Computed values

zinc-blende copper iodide was studied in rSCAN, where its compression modulus equals 43 GPa. In experiments on it, the bulk modulus is 36.6 GPa (powder, high-pressure neutron diffraction).